Within GGA-PBEsol, Ti2Co2NiCuIn2 (space group P4/nmm) is found to have a mean atomic volume of 13.9 Å^3/atom.
Fe6Zn (space group P4/nmm) was studied in r2SCAN meta-GGA, where its mean atomic volume equals 12.0 Å^3/atom.
Fe9(OH)27·5H2O (space group P1) was studied in r2SCAN+U+rVV10, where its mean atomic volume equals 7.9 Å^3/atom.
Within r2SCAN meta-GGA, Ti4Si (space group P-1) is found to have a mean atomic volume of 16.4 Å^3/atom.
Within r2SCAN+rVV10, ScSbN (space group C2/m) is found to have a mean atomic volume of 17.6 Å^3/atom.
CuFeTeO5F (space group Pna2_1) was studied in r2SCAN+U, where its mean atomic volume equals 10.9 Å^3/atom.
Within r2SCAN+U, CsFeO2 (space group Pna2_1) is found to have a mean atomic volume of 19.9 Å^3/atom.
Within r2SCAN+rVV10, VAu5BeSb3 (space group Pmma) is found to have a mean atomic volume of 20.4 Å^3/atom.
CoPdZrO6 (space group P312) was studied in r2SCAN+U, where its mean atomic volume equals 10.7 Å^3/atom.
Within r2SCAN meta-GGA, CdCr2Te2 (space group P-4m2) is found to have a mean atomic volume of 28.0 Å^3/atom.
ZnPtS2 (space group Pnnm) was studied in r2SCAN+rVV10, where its mean atomic volume equals 18.6 Å^3/atom.
Within r2SCAN meta-GGA, CuBS2 (space group R3m) is found to have a mean atomic volume of 13.3 Å^3/atom.
Within r2SCAN+rVV10, VAg2As2 (space group R-3m) is found to have a mean atomic volume of 17.9 Å^3/atom.
Within r2SCAN meta-GGA, FeCo8Ir3B4 (space group Pm) is found to have a mean atomic volume of 10.1 Å^3/atom.
Ti2OsO6 (space group P21/c) was studied in r2SCAN+U, where its mean atomic volume equals 10.6 Å^3/atom.
Within r2SCAN+rVV10, Zr2As2Te (space group R-3m) is found to have a mean atomic volume of 23.4 Å^3/atom.
Ca3TiOS4 (space group P-1) was studied in r2SCAN meta-GGA, where its mean atomic volume equals 20.4 Å^3/atom.
Mg3B2N4 (space group P4_2/nnm) was studied in r2SCAN meta-GGA, where its mean atomic volume equals 14.8 Å^3/atom.
Within r2SCAN meta-GGA, CaSeO4 (calcium selenate) (space group Pbcn) is found to have a mean atomic volume of 12.5 Å^3/atom.
Y4As2Se3 (space group Cc) was studied in r2SCAN+rVV10, where its mean atomic volume equals 26.8 Å^3/atom.
Ag3ScO3 (space group P6_3/mmc) was studied in r2SCAN meta-GGA, where its mean atomic volume equals 14.0 Å^3/atom.
Ca2NiWO6 (space group P2_1/c) was studied in r2SCAN+U, where its mean atomic volume equals 11.5 Å^3/atom. Measurements on Ca2NiWO6 (P21/c) find a volume of 11.50 Å³/atom (diffraction).
Within r2SCAN meta-GGA, Ca3N2 (calcium nitride) (space group C2/m) is found to have a mean atomic volume of 18.4 Å^3/atom.
Fe2SbTe (space group P-6m2) was studied in r2SCAN meta-GGA, where its mean atomic volume equals 19.4 Å^3/atom.